Q: What does HSE06@PBE give for neutral antisite sulfur on the tellurium sublattice (site 1 of 3) in a sheet of BiSb3S3Te3 (20-atom host supercell) (remark: doubtful)?
A: The ionisation energy is 5.95 eV.

Q: What does GGA-PBE give for a neutral oxygen vacancy (next to 1 Cu and 3 Sc) in ScCu2AlO4 (space group #164) (supercell size: 32 atoms, reference: pure elements)?
A: The ΔEf is 5.39 eV.

Measurements on InBO3 (R-3c) find a band gap of 5.4 eV (powder).
Q: What does r2SCAN0+D4 give for calcite-type InBO3 (space group #167)?
A: The theoretical largest gap near EF is 5.522 eV and the theoretical energy of the lowest unoccupied state relative to the highest occupied state is 5.522 eV.

Q: What does GGA-PBE give for iron on the niobium site in NbSnS4 (space group #156) (1-in-4 replacement) (remark: doubtful)?
A: The electronic density of states near the Fermi level (within about 0.4 eV) is 0.232 states/eV per atom.

Task: estimate the rev-vdW-DF2 result for ordered FeS0.5Se0.5 (space group #129) (at a (001) biaxial strain of +1.5%) (remark: doubtful).
Answer: unit-cell parameter a 3.654 Å and c lattice constant 10.30 Å

Q: What does BLYP give for a neutral gallium vacancy (site 1 of 2) in defect chalcopyrite CdGa2Se4 (supercell size: 35 atoms, reference: pure elements) (remark: doubtful: it includes the strain energy of another functional's geometry)?
A: The ΔEf is 3.11 eV.

Task: estimate the SevenNet-0 (machine-learned potential) result for a neutral tin vacancy in SnSi2Ge3 (space group #156) (supercell size: 24 atoms, reference: pure elements).
Answer: ΔEf 0.87 eV

Task: estimate the r2SCAN+rVV10 result for the (001) surface of beta-MoB (space group Cmcm) (10.7 Å film).
Answer: work function 4.35 eV

Task: estimate the GGA-PBEsol result for a sheet of Nb3MoS8 (space group R3m) (1 layer).
Answer: electronic density of states near the Fermi level (within about 0.2 eV) 0.656 states/eV per atom

In the lab, bulk W (Im-3m) shows a band gap of 0 eV (a metal, no gap).
Task: estimate the RPBE result for the (111) surface plane of bcc W (t_film = 21.1 Å).
Answer: theoretical band gap 0.00 eV

Task: estimate the r²SCAN result for tin on the lutetium site in LaY2LuO6 (space group #156) (1-in-4 replacement) (remark: doubtful).
Answer: cell spin magnetic moment 1 Bohr magnetons and largest atomic spin magnetic moment 0.126 Bohr magnetons

Task: estimate the GGA-PBEsol result for the (010) surface plane of ordered Hf0.5Ti0.5O2 (space group #7) (t_film = 9.4 Å).
Answer: ionisation energy 7.62 eV

As measured, the (0001) surface of Zn (P63/mmc) has a surface energy of 0.4 J/m² (single crystal, (0001) face, 298 K, approximate value, cleavage).
Q: What does MS2 give for the (0001) surface plane of hcp Zn (space group #194) (t_film = 9.9 Å)?
A: The γ_surf is 0.48 J/m².

Task: estimate the r²SCAN result for the (111) surface plane of L12 Fe3Pt (space group #221) (t_film = 4.2 Å).
Answer: work function 4.88 eV

Q: What does GGA-PBE give for MgCu2ZrC2 (space group #123)?
A: The E_f is 0.09 eV atom⁻¹.

Task: estimate the GGA-PBE result for the (001) surface plane of MnP-type NiSi (space group #62) (t_film = 5.5 Å) (remark: doubtful: it includes the strain energy of another functional's geometry).
Answer: γ_surf 1.95 J/m²

Q: What does SCAN give for a sheet of CrBr3 (space group #148) (thickness of 2 layers)?
A: The E_vac − E_CBM is 4.52 eV.

Task: estimate the GGA-PBE result for a neutral O vacancy (next to 1 Hf and 1 Zr) in HfZr3O8 (space group I-42m) (24-atom cell, from the pure elements).
Answer: ΔEf 5.89 eV

Task: estimate the GGA-PBE result for gallium on the silicon site in orthorhombic tridymite (SiO2) (space group #20) (25% Ga doping).
Answer: cell spin magnetic moment 1 Bohr magnetons and largest atomic spin magnetic moment 0.273 Bohr magnetons

Q: What does LDA give for Fe3CoPtNi (space group #156)?
A: The volume per atom is 11.3 Å³/atom.

Q: What does r²SCAN give for Lu2AlGaB8 (space group Amm2)?
A: The avg. distance from Ga to its 11 NNs is 2.375 Å.

Task: estimate the HSEsol result for cadmium on the indium site in InBr (space group #63) (1-in-12 replacement).
Answer: theoretical energy of the lowest unoccupied state relative to the highest occupied state 0.575 eV, cell spin magnetic moment 1 Bohr magnetons and largest atomic spin magnetic moment 0.244 Bohr magnetons

Task: estimate the GGA-PBE result for a neutral Nb vacancy (15-fold site) in Nb5Si3 (space group P63/mcm) (32-atom cell) (remark: doubtful: the result may have an error that comes from the set-up or the analysis).
Answer: average outward relaxation of the first-neighbor shell around the defect 0.003 Å

As measured, Mo3TlTe3 (P63/m) has a volume of 25.20 Å³/atom (diffraction).
Task: estimate the GGA-PBE result for Mo3TlTe3 (space group #176).
Answer: volume per atom 26.9 Å³/atom

Task: estimate the GGA-PBEsol result for the (111) surface plane of L12 Pt3Zn (space group #221) (t_film = 8.9 Å).
Answer: avg. NN distance rNN 2.704 Å, film thickness (nucleus to nucleus) 6.808 Å and min. internuclear distance 2.694 Å

Q: What does PBE+D3(BJ) give for a sheet of SnMoS4 (space group #59) (thickness of 2 layers)?
A: The electronic density of states near the Fermi level (within about 0.2 eV) is 0.357 states/eV per atom.

Task: estimate the GGA-PBEsol result for a neutral ruthenium vacancy in NbRu2Ir (space group #123) (32-atom host supercell).
Answer: average outward relaxation of the first-neighbor shell around the defect -0.004 Å and largest displacement of a host atom 0.028 Å

Q: What does r2SCAN+D4 give for the (010) surface of Ga2AlAs3 (space group Imm2) (6.0 Å film)?
A: The theoretical direct band gap is 1.001 eV.

Task: estimate the GGA-PBEsol result for a neutral Mn-on-V antisite in MnVO4 (space group Cmmm) (24-atom cell, from the pure elements).
Answer: ΔEf 2.32 eV

Q: What does MACE-MPA-0 (machine-learned potential) give for the (10-10) surface plane of lithium-intercalated graphite (LiC6) (t_film = 7.5 Å)?
A: The γ_surf is 3.72 J/m².

Q: What does GGA-PBEsol give for the (100) surface plane of BaAl4 (space group #139) (t_film = 9.0 Å)?
A: The work function is 3.53 eV.

Q: What does SevenNet-l3i5 (machine-learned potential) give for NbMoTaVS8 (space group Pmmm) (remark: doubtful: the cell and its end members may not have kept one structure)?
A: The NbMoV2S8–NbMoTa2S8 mixing energy (Pmmm endmembers as reference) is -10.36 meV/atom.